Simulation summary

HgZnS2 (P6_3mc), [1-100], [0001] shear strain component = +2.25% | DFT-r2SCAN | m_e*: 0.10 m₀
K2NaAlAs2 (Ibam) | HSE06@PBE | calculated band-gap energy: 1.68 eV
BaAl2ZrO6 (P4/mmm) | DFT-r2SCAN | m_e*: 0.65 m₀
HfZrTi2O8 (C2/m), under biaxial strain of -1% in the (100) plane | LAK | directionally averaged hole effective mass (harmonic mean): 2.106 m₀
Ni2SSe (R-3m) | MACE-MPA-0 (machine-learned potential) | lowest zone-center optical phonon frequency (negative if imaginary): 79.97 cm^-1
IrRhCo2 (R-3m) | DFT (LDA) | magnetic moment per atom: 0.97 Bohr magnetons per atom
MnFe3 (P2/m) | MEAM (force field) | bulk modulus B: 160 GPa
PbCaTi2O6 (P4/mmm) | optB86b-vdW (remark: doubtful) | directionally averaged hole effective mass (harmonic mean): 1.423 m₀
anhydrite II (anhydrous calcium sulfate) | DFT (LDA) | calculated lowest direct bandgap: 6.519 eV
ZrSi4C5 (I-4) | GFN1-xTB (tight binding) | bulk modulus B: 185 GPa
lutetium orthoaluminate (LuAlO3) (R3c), under biaxial strain of +0.8% in the (0001) plane | DFT-PBEsol | mean atomic volume: 10.1 Å³ per atom
Pb3Zr2TiO9 (Pm) | DFT-r2SCAN | mean atomic volume: 14.1 Å³ per atom
Ba2ZrTiO6 (P4/mmm) | DFT-PBEsol | lowest zone-center optical phonon frequency (negative if imaginary): -304.7 cm^-1
Pt5Ga3 (Cmmm), under 5 GPa pressure | DFT-PBE | calculated band-gap energy: 0.00 eV
FeCo3PtNi3 (P4mm), -1% uniaxial strain along [001] | DFT-PBE | mean atomic volume: 11.6 Å³ per atom
Sn2N2S (Immm) | SevenNet-l3i5 (machine-learned potential) | bulk modulus B: 99 GPa
Y2In3N5 (I4/mmm) | DFT-PBEsol | lowest zone-center optical phonon frequency (negative if imaginary): 84.18 cm^-1
TiNbCo4Al2 (Pmm2) | DFT (LDA) (remark: doubtful: it includes the strain energy of another functional's geometry) | ΔE_f: -0.29 eV/atom
MnFePtNi (Cmmm), under 3 GPa pressure | DFT (LDA) | lattice parameter along the a axis: 7.126 angstrom | lattice parameter b: 10.03 angstrom | unit cell dimension c: 2.558 angstrom | crystallographic density D_x: 13.25 g/cc | avg. NN distance r_NN: 2.349 angstrom | d_min(Mn–first shell): 2.102 angstrom
MgZn2O3 (Cmc2_1), -1.6% uniaxial deformation along [010] | DFT-PBE | strain energy per atom: 1.306 meV/atom | stress along the uniaxial loading direction (positive for tension): -1.911 GPa
gamma-trisilicon tetranitride | SevenNet-0 (machine-learned potential) | ΔE (vs. P63/m phase): 176.5 meV/atom
elemental silicon-XII | Stillinger-Weber (force field) | mean atomic volume: 18.0 Å³ per atom [lab value: Si (Fd-3m): volume = 20.02 Å³/atom (298 K, diffraction)]
WMoSeTe2S (P3m1), ε_biax = +1.5% in the (0001) plane, all other strains zero | rev-vdW-DF2 | directionally averaged hole effective mass (harmonic mean): 0.994 m₀ | strain energy per atom: 5.725 meV/atom | average in-plane stress (σ_xx + σ_yy)/2 (tensile > 0): 2.820 GPa
hafnium dioxide (HfO2) (P4_2/nmc) | WC (remark: doubtful) | directionally averaged hole effective mass (harmonic mean): 1.232 m₀
ScGaN2 (R-3m) | optB88-vdW | calculated lowest direct bandgap: 2.704 eV
InBNP (R3m) | PET-OMat-S (machine-learned potential) | bulk modulus B: 122 GPa
Ba3ZrTi2O9 (P4mm), +1% uniaxial deformation along [001] | AM05 | calculated lowest direct bandgap: 2.058 eV
hafnium titanate (HfTiO4) (F-43m) | PET-OMAD-S+D3(BJ) (machine-learned potential) | mean atomic volume: 26.6 Å³ per atom
CdGeNAs (P3m1), at 2 GPa | DFT-PBE | lattice parameter along the a axis: 3.774 angstrom | unit cell dimension c: 6.371 angstrom | crystallographic density D_x: 5.787 g/cc | avg. NN distance r_NN: 2.098 angstrom
ZrTiP2Cl2, two-dimensional crystal, +2% equibiaxial in-plane strain | DFT-PBEsol | electronic DOS in a window of about ±0.2 eV centered on the Fermi energy: 0.127 states/eV per atom | strain energy per atom: 8.496 meV/atom | average in-plane stress (tensile positive): 2.337 N/m
K2TaNbO6 (P4/mmm) | DFT-PBE | ΔE_f: -2.61 eV/atom
Zn3SeTe2 (I-4m2) | DFT-PBEsol (remark: doubtful) | static dielectric constant: 11.7